MVS run on NbTa2Se12I in No. 114 (remark: doubtful: the cells may differ in a second way, such as a distortion that only some of them made, so their differences needn't come from the stated change) finished: theoretical E_gap = 0.57 eV
r²SCAN run on stannite HgCu2GeTe4(1 0 0) in No. 121, 15.3 Å thick film (remark: doubtful: the gap is so narrow that the bands may be crossed or inverted) finished: theoretical E_gap = 0.04 eV
r²SCAN+D3(BJ)-ATM run on In2B2PAs3(0 1 0) in No. 8, 9.3 Å thick film finished: theoretical E_gap = 0.55 eV
HSE run on GaIr3Ni3Fe5 in No. 5 finished: theoretical E_gap = 0.00 eV
HISS run on KNa2Sb in Fm-3m, (110) surface, 5.4 Å film finished: theoretical E_gap = 0.91 eV [measured: KNa2Sb (cubic, Fm-3m): band gap 1.0 eV (p-type photocathode)]
LAK run on Li4BaAs2 in R-3m finished: theoretical E_gap = 1.21 eV
HSE run on AlCu3Ag2, (001)-cut slab, ca. 13 Å thick, in the ordered crystal's own setting, outermost Ag sites occupied by Ni finished: theoretical E_gap = 0.00 eV
HSE run on AgGaS2 in Pna21 finished: theoretical E_gap = 2.37 eV [measured: AgGaS2 (Pna21): band gap 2.7 eV (nanostructure, 295 K, optical absorption)]